With EAM (force field), we obtain for Ta (Im-3m) (+1.6% uniaxial strain along [110]) a ΔE vs. the undeformed cell of 2.881 meV atom⁻¹ and a σ (uniaxial, tension positive) of 3.281 GPa.

With HSE06@PBE, we obtain for tetragonal RbInZr2O6 (#121) (under 6 GPa) a calculated band gap E_g of 3.33 eV.

Calculations on Sn3Si5 (R3m) (+2% biaxial strain in the (0001) plane) with DFT-PBE yield an a of 4.269 Å, a unit-cell edge length c of 40.76 Å, a density of 3.844 g/cc, an average nearest-neighbour interatomic distance of 2.548 Å, a shortest Sn–neighbor distance in the first coordination shell of 2.620 Å and a longest Sn–neighbour distance in the first coordination sphere of 2.637 Å.

With DFT-PBE, we obtain for rock-salt InN (Fm-3m) (on the lattice of ScN) an average nearest-neighbour interatomic distance of 2.253 Å and an avg. NN distance at the In site (6 neighbors) of 2.253 Å.

With revPBE, we obtain for B2 AlRu a DOS within ~0.2 eV of E_F of 0.833 states/eV per atom, a mean Fermi velocity ⟨v_F⟩ of 5.328 10⁵ m/s, a polycrystalline shear modulus in the Voigt-Reuss-Hill approximation of 105.6 GPa, a Young's modulus E in the Hill approximation of 268.7 GPa, an elastic modulus C11 of 305.8 GPa and an elastic modulus C12 of 141.9 GPa. Experiment gives it a shear modulus of 106 GPa (polycrystal, experimental column of Table 8) and a Young's modulus of 267 GPa.

Calculations on RbNaH2O2 (Pm) with HSE06@PBE yield a calculated band gap E_g of 4.34 eV.

Calculations on orthorhombic Sr2HfTiO6 (#38) with DFT-PBEsol yield an effective mass of electrons of 2.42 m₀.

With DFT-PBEsol, we obtain for orthorhombic Co3Cu3Sn2 (#25) (+1.2% strain applied along the [100] axis) a longest Cu–neighbour distance in the first coordination sphere of 2.847 Å and a mean transverse normal strain of -0.377 %.